Q: What does r²SCAN+rVV10 give for the (10-10) surface plane of Rb₂LiCrBr₆ (rubidium lithium chromium bromide) [#164] (slab thickness = 6.3 Å)?
A: The γ_surf is 0.19 J/m².

Q: What does DFT-r2SCAN give for the (10-10) surface of Sc6IrSb2 [P-62m] (6.6 Å film)?
A: The γ_surf is 1.05 J/m².

Q: What does DFT-HSE06 give for a (100) surface slab of Fe-Ni compound Fe₄Ni₅ (t_film ≈ 11 Å, surface ∥ parent {110}_cubic, outermost Fe → Ru)?
A: The magnetic moment per atom is 1.77 μB per atom.

Q: What does DFT-r2SCAN give for the Fe-Pt-Cu compound Fe₄Pt₃Cu₂ [#12]?
A: The magnetic moment per atom is 1.46 μB per atom.

Task: estimate the DFT-HSE06 result for the neutral Ni vacancy (V_Ni) in La-Y-Ni compound La₂YNi [#62] (32-atom supercell, elemental reference states) (remark: doubtful: it includes the strain energy of another functional's geometry).
Answer: energy of formation 0.87 eV

Q: What does DFT (LDA) give for the (001) surface plane of bismuth indate [#62] (slab thickness = 5.6 Å)?
A: The electron affinity (EA) is 3.19 eV.

Task: estimate the r²SCAN+D3(BJ) result for the (0001) surface plane of Pt-Au-Ag compound Pt₂AuAg₃ [#164] (slab thickness = 14.1 Å).
Answer: workfunction 4.91 eV

Task: estimate the DFT (LDA) result for Sc4CoPd2Zn [R-3m].
Answer: density of states N(E) averaged over approximately EF ± 0.4 eV 0.693 states/eV per atom

Q: What does TM give for CsUAuTe₃ (cesium uranium gold telluride) [#63]?
A: The density of states N(E) averaged over approximately EF ± 0.4 eV is 0.495 states/eV per atom, the near-EF spin polarization is 96.98 % and the maximum atom-resolved spin moment is 2.173 μ_B.

Task: estimate the DFT-r2SCAN result for Ag₂ZnF₅ (silver zinc fluoride) [#63].
Answer: unit-cell parameter a 4.312 Å, b 10.78 Å, lattice parameter c 10.61 Å, density 5.065 g/cm3, mean nearest-neighbour (NN) spacing 2.065 Å and smallest interatomic separation 1.923 Å

Q: What does r²SCAN+D4 give for Cs at the Ba position (Cs_Ba) in Ba-Zn-Ga compound BaZnGa [#194] (1 of 8 replaced)?
A: The density of states N(E) averaged over approximately EF ± 0.4 eV is 0.778 states/eV per atom.

Q: What does MACE-MPA-0 (machine-learned potential) give for the (110) surface plane of Y₄AlSe₂ (yttrium aluminum selenide) [#63] (slab thickness = 7.6 Å)?
A: The γ_surf is 0.97 J/m².

Task: estimate the HLE17 result for the (100) surface of Sr2Pd4P3 [I-4m2] (4.2 Å film).
Answer: density of states N(E) averaged over approximately EF ± 0.2 eV 0.600 states/eV per atom

Task: estimate the WC result for a neutral Sb self-interstitial (Sbᵢ) in Au₃Sb₂ (gold antimonide) [#14] (30-atom simulation cell) (remark: doubtful: the cell, or its vacuum, may be too small for this result).
Answer: density of states N(E) averaged over approximately EF ± 0.4 eV 0.403 states/eV per atom

Q: What does DFT-PBEsol give for ScHf2Zr3N6 [C2/m]?
A: The density of states N(E) averaged over approximately EF ± 0.4 eV is 0.278 states/eV per atom, the Hill shear modulus is 166.2 GPa, the modulus of elasticity (Hill average) is 412.3 GPa, the νH is 0.241, the longitudinal sound speed in the polycrystalline material is 7.307 km/s and the isotropic aggregate VS is 4.271 km/s.

Task: estimate the DFT-r2SCAN result for the neutral C vacancy (V_C) (site 5 of 7) in Hf₄Zr₃C₇ (hafnium zirconium carbide) [#160] (42-atom simulation cell).
Answer: average outward displacement of the defect's nearest neighbors 0.109 Å and maximum change in position of a host atom 0.110 Å

Task: estimate the DFT-PBEsol result for a neutral Sc self-interstitial (Scᵢ) in Sc₂Rh₅P₂ (scandium rhodium phosphide) [#123] (36-atom simulation cell).
Answer: density of states N(E) averaged over approximately EF ± 0.4 eV 0.494 states/eV per atom

Q: What does rVV10 give for the neutral S vacancy (V_S) in Pt₂SSe₅Sn [#156] (36-atom supercell, elemental reference states)?
A: The energy of formation is 1.81 eV.

Q: What does DFT-HSE06 give for a neutral H interstitial defect (Hᵢ) in BaCl₂O₈ [#70] (44-atom simulation cell)?
A: The calculated widest DOS gap near the Fermi level EF is 4.223 eV, the calculated E_gap (HOMO-LUMO) is 2.762 eV, the M_tot per cell is 1 μ_B and the maximum atom-resolved spin moment is 0.259 μ_B.

Q: What does rVV10 give for Bi at the Te position (Bi_Te) (site 1 of 2) in Pt₄S₃Se₃Te₂ [#1] (1 of 4 replaced)?
A: The density of states N(E) averaged over approximately EF ± 0.4 eV is 0.391 states/eV per atom.

Q: What does DFT-PBEsol give for BaRh2Sb [R-3m]?
A: The E_f is -0.51 eV atom⁻¹.

Q: What does mBEEF give for the (100) surface of BaYNO [Pca21] (7.1 Å film)?
A: The calculated minimum vertical band gap is 1.253 eV.

Q: What does DFT-r2SCAN give for the (10-10) surface plane of In₂GaN₃ (indium gallium nitride) [#164] (slab thickness = 8.3 Å)?
A: The workfunction is 5.18 eV.

Task: estimate the DFT-r2SCAN result for the neutral Co vacancy (V_Co) in Sc-Ru-Co compound Sc₆RuCo [#139] (32-atom supercell, elemental reference states) (remark: doubtful: it includes the strain energy of another functional's geometry).
Answer: energy of formation 1.29 eV

Task: estimate the DFT-PBEsol result for Cs₂Rb₂SeTe [#74].
Answer: V/N 48.7 Å³ per atom

Task: estimate the DFT-PBEsol result for Ni at the Mn position (Ni_Mn) in MnCo₂Ge (manganese cobalt germanide) [#225] (1 of 8 replaced).
Answer: density of states N(E) averaged over approximately EF ± 0.4 eV 0.479 states/eV per atom, near-EF spin polarization 22.58 %, M_tot per cell 38.79 μ_B and maximum atom-resolved spin moment 2.939 μ_B

Q: What does PET-OMAD-S (machine-learned potential) give for the (11-20) surface plane of Zr-In compound Zr₂In [#194] (slab thickness = 10.0 Å)?
A: The γ_surf is 1.54 J/m².

Task: estimate the optB88-vdW result for the Zr-Pd-Ag compound Zr₄PdAg [#123].
Answer: density of states N(E) averaged over approximately EF ± 0.4 eV 0.655 states/eV per atom

Task: estimate the DSH result for Ba substituting for Sr in Sr2AlNbO6 [Fm-3m] (1 in 8).
Answer: calculated widest DOS gap near the Fermi level EF 5.796 eV and calculated E_gap (HOMO-LUMO) 5.796 eV

Task: estimate the DFT-PBEsol result for the (10-10) surface plane of Mg-Cu-In compound MgCu₂In [#194] (slab thickness = 11.3 Å).
Answer: workfunction 4.00 eV

Task: estimate the vdW-DF-cx result for anti-bixbyite trimagnesium dinitride.
Answer: calculated widest DOS gap near the Fermi level EF 1.729 eV and calculated E_gap (HOMO-LUMO) 1.729 eV
In experiments on Mg3N2 (Ia-3), the band gap is 2.8 eV.

Task: estimate the r²SCAN+D3(BJ) result for Pt₃S₉SeSn₂ [#8].
Answer: unit-cell parameter a 21.66 Å, b 3.608 Å, lattice parameter c 8.368 Å, density 6.338 g/cm3, mean nearest-neighbour (NN) spacing 2.421 Å and conventional unit-cell parameter β 107.5 °